[r2SCAN] anti-CdI2-type Ti2O in P-3m1: volume = 12 A^3/atom
[PET-OMat-S+D3(BJ) (machine-learned potential)] rock salt GaN in Fm-3m, (111) biaxial strain, ε = -1%: volume = 9 A^3/atom [experimental value: unstrained GaN (P63mc): volume = 11.52 Å³/atom (diffraction)]
[r2SCAN] CaSe in R3m: volume = 27 A^3/atom
[PBEsol] Ge5Si2C in P3m1: volume = 19 A^3/atom
[PBEsol] SrSbBiO6 in P312: volume = 15 A^3/atom
[SevenNet-0 (machine-learned potential)] Sr2RuAlO6 in Fm-3m (remark: not the ground state): volume = 12 A^3/atom
[LDA] Ti2HfGa5 in I4mm: volume = 16 A^3/atom
[PBEsol] MgHg3S2Te2 in R3m: volume = 29 A^3/atom
[PBEsol] IrSe2 in P42/mnm: volume = 20 A^3/atom [experimental value: IrSe2 (Pnma): volume = 19.35 Å³/atom (diffraction)]
[r2SCAN] Mo5RhAl2 in P-4m2: volume = 15 A^3/atom
[OFR2] Pt2SiGe in Pmc21: volume = 16 A^3/atom
[N12] MgFe2O3 in C2/m, at p = 3 GPa (remark: not the ground state): volume = 9 A^3/atom
[MS-B86bl] MgZn2O3 in I4/mmm, (001) biaxial strain, ε = -1.6%: volume = 10 A^3/atom
[GFN1-xTB (tight binding)] InN in F-43m: volume = 17 A^3/atom [experimental value: InN (P63mc): volume = 15.39 Å³/atom (diffraction)]
[HSE06] ScAuS2 in P3m1: volume = 21 A^3/atom
[r2SCAN] Li2MgCdBiSb in Pmm2: volume = 25 A^3/atom
[r2SCAN] KNaLi2Be4P4 in C2/m: volume = 16 A^3/atom
[OFR2] HfAgZn in P4/nmm: volume = 17 A^3/atom
[MACE-MPA-0 (machine-learned potential)] TaVNi2Al2 in P-4m2: volume = 15 A^3/atom
[PET-OMAD-S (machine-learned potential)] ordered Cs2S0.5Se0.5 in R-3m: volume = 45 A^3/atom
[optB88-vdW] MoTiSiGe3 in C2, (010) biaxial strain, ε = -0.75%: volume = 16 A^3/atom
[HSE06] Mn2InGe in I4mm (remark: doubtful: it relaxed to a cell whose proportions differ from the given one's by over 8%): volume = 19 A^3/atom
[SOGGA] ordered Si0.5Ge0.125Sn0.375 in P2, +2.4% strain applied along the [001] axis: volume = 25 A^3/atom
[HSE06] tetragonal Fe2B: volume = 10 A^3/atom [experimental value: volume = 9.24 Å³/atom (diffraction)]